Q: What does WC give for CaInAlGe2 (P3m1, no. 156)?
A: The density of states N(E) averaged over approximately EF ± 0.2 eV is 0.131 states/eV per atom.

Task: estimate the r2SCAN result for MgHgZn2Te4 (Cm, no. 8).
Answer: calculated bandgap energy 1.03 eV

Q: What does PBEsol give for Zn7S6Se (R3m, no. 160)?
A: The formation enthalpy is -0.80 eV atom⁻¹.

Q: What does HSE06 give for Al4Ga (I4/m)?
A: The density of states N(E) averaged over approximately EF ± 0.2 eV is 0.326 states/eV per atom.

Task: estimate the r2SCAN result for MgCd4SSe4 (R3m, no. 160).
Answer: hole conductivity effective mass (directional harmonic mean) 0.349 m_0

Q: What does CAM-B3LYP give for M'-yttrium tantalate (P2/c, no. 13) (-2% biaxial strain in the (100) plane)?
A: The calculated lowest direct bandgap is 9.298 eV.
As measured, unstrained YTaO4 (C2/c) has a band gap of 5.0 eV (transmittance).

Task: estimate the r2SCAN result for Zn6PbS6Se (R3m).
Answer: formation enthalpy -0.87 eV atom⁻¹

Q: What does MN12-SX give for CsNa2RhCl6 (R-3, no. 148) (at 8 GPa)?
A: The calculated lowest direct bandgap is 4.357 eV.

Q: What does HSE06 give for Mo3Ag (P2/m, no. 10)?
A: The lowest Γ-point phonon frequency excluding acoustic modes (imaginary reported as negative) is 56.91 cm⁻¹.

Q: What does r2SCAN give for In7P2As3Sb2 (R3m, no. 160) (-1.5% uniaxial strain along [1-100])?
A: The atomic volume is 29.4 Å3/atom.

Q: What does vdW-DF-C09 give for RbKAg2Se2 (P4mm, no. 99) (remark: without LO-TO splitting)?
A: The top zone-centre optical mode is 151 cm⁻¹.

Task: estimate the r2SCAN result for RbCsAg4P2 (I-4m2, no. 119).
Answer: electron effective mass m* 0.27 m_0